* rhombohedral CdGeN2 [R3m]: vdW-DF2 DOS near EF (about ±0.2 eV) 0.206 states/eV per atom, average Fermi velocity 1.702 10⁵ m/s
* trigonal AlGa4BSb6 [P3m1]: PBEsol heat of formation 0.05 eV atom⁻¹
* trigonal Cu2Mg2Ca3As4 [P-3m1], at the lattice parameters of Sr3Mg2Cu2As4: HISS calculated VBM–CBM gap 1.23 eV
* trigonal Sn2AgCu2 [P-3m1]: AM05 volume per atom 18.4 Å^3/atom
* rhombohedral GaAl4PAs4 [R3m]: r2SCAN heat of formation -0.61 eV atom⁻¹
* rhombohedral Pb3SnSeTe3 [R3m]: PET-OMAD-S (machine-learned potential) (remark: without LO-TO splitting) top zone-centre optical mode 134 cm⁻¹
* P2Te2SeS [P-1]: HSE06 calculated VBM–CBM gap 0.89 eV
* tetragonal PbGa2Mg4Ba [P4/mmm]: vdW-DF3-opt1 heat of formation -0.29 eV atom⁻¹
* rhombohedral MoV2TiO6 [R3], -2.4% equibiaxial strain in (11-20): MS-B86bl (remark: doubtful) magnetic moment per atom 0.20 Bohr magnetons per atom
* alpha-GeTe [R3m], [11-20], [1-100] shear strain component = +5.4%: r2SCAN lowest optical-branch frequency at the BZ center (negative for an imaginary mode) 95.07 cm⁻¹
* monoclinic Sn3S4Se2 [C2/m], -4.5% [010] uniaxial strain: rVV10 (remark: without LO-TO splitting) top zone-centre optical mode 307 cm⁻¹
* Ga2In4N3As3 [Pmm2]: PET-OMAD-S (machine-learned potential) volume per atom 19.5 Å^3/atom
* ScIn2S4 [Imma]: optB88-vdW DOS near EF (about ±0.4 eV) 0.419 states/eV per atom
* TaNb2WP4 [Pmm2]: PBEsol volume per atom 15.2 Å^3/atom
* tetragonal Cu4Ti3 [I4/mmm], -0.5% [001] uniaxial strain: MACE-MPA-0 (machine-learned potential) volume per atom 14.0 Å^3/atom; vs lab value: unstrained Cu4Ti3 (I4/mmm): volume 13.86 Å³/atom (diffraction)
* CuNbAl2 [P4/mmm]: r2SCAN heat of formation -0.39 eV atom⁻¹